Calculated properties

With PBEsol, we obtain for orthorhombic WIr₂Co [Amm2] an incompressibility of 351 GPa.

Calculations on MnFeZn4 [Immm] with MACE-MPA-0 (machine-learned potential) yield an incompressibility of 94 GPa.

In experiments on Ta (Im-3m), the bulk modulus is 196.1 GPa (300 K, from single-crystal elastic constants). With BLYP, we obtain for cubic Ta (tantalum metal) [Fd3̄m] an incompressibility of 189 GPa.

With PBEsol, we obtain for trigonal Al₃CoNi [P3m1] (using the Al₃NiPt cell parameters) an incompressibility of 94 GPa.

With r2SCAN, we obtain for OsPt4Ni3 [I4/mmm] an incompressibility of 250 GPa.

Calculations on trigonal Sn₄Pb [P3̄m1] with MACE-MPA-0 (machine-learned potential) yield an incompressibility of 43 GPa.

With GFN1-xTB (tight binding), we obtain for cubic IrRh₇ [Fm3̄m] an incompressibility of 196 GPa.

With SevenNet-0 (machine-learned potential), we obtain for AuCu3-type UPb3 [Pm-3m] an incompressibility of 60 GPa.

With SevenNet-l3i5 (machine-learned potential), we obtain for hexagonal PbGeTeO₆ [P6̄c2] an incompressibility of 101 GPa.

Calculations on trigonal KLiMnCl₆ [P312] with PBEsol yield an incompressibility of 16 GPa.

Calculations on tetragonal SmMnGe [P4/nmm] with MACE-MPA-0 (machine-learned potential) yield an incompressibility of 62 GPa.

Calculations on rhombohedral Lu₃CoO [R3̄c] with PET-OMat-S (machine-learned potential) yield an incompressibility of 91 GPa.

In experiments on Sr2IrO4 (I41/acd), the bulk modulus is 162 GPa (20 K, synchrotron powder XRD in a diamond anvil cell with helium). Calculations on tetragonal Sr₂IrO₄ (distrontium iridium tetroxide) [I4/mmm] with r2SCAN yield an incompressibility of 148 GPa.

In experiments on Fe (Im-3m), the bulk modulus is 160 GPa (approximate value). Calculations on cubic Fe (iron) [Fm3̄m] with MACE-MPA-0 (machine-learned potential) yield an incompressibility of 64 GPa.

Calculations on rhombohedral Li₄Zn₃ [R3̄m] (C2/m before relaxation) with PET-OMAD-S (machine-learned potential) yield an incompressibility of 39 GPa.

With PET-OMat-S (machine-learned potential), we obtain for tetragonal FeGa₅ [I4/mcm] an incompressibility of 79 GPa.

Calculations on fluorite-type PtAl2 [Fm-3m] with r2SCAN yield an incompressibility of 143 GPa.

With PET-MAD-S 1.6+D3(BJ) (machine-learned potential), we obtain for tetragonal AgCd₂InS₄ [I4̄2m] an incompressibility of 60 GPa.

Calculations on orthorhombic BaCd₂ [Imma] with r2SCAN yield an incompressibility of 30 GPa.

Calculations on Mg3BeN2O [P4/mmm] with CHGNet 0.3.0 (machine-learned potential) yield an incompressibility of 118 GPa.

Calculations on Mg3Pd4Al [I4/mmm] with PET-MAD-S 1.6 (machine-learned potential) yield an incompressibility of 103 GPa.

With rVV10, we obtain for orthorhombic CSe₂ (carbon diselenide) [Cmce] (at p = 0.5 GPa) an incompressibility of 13 GPa.

Calculations on orthorhombic Ba₅Bi₄ [Cmce] with SevenNet-0+D3(BJ) (machine-learned potential) yield an incompressibility of 24 GPa.

Calculations on cubic CoIn₂ [Fm3̄m] (using the PdIn₂ cell parameters) with r2SCAN yield an incompressibility of 46 GPa.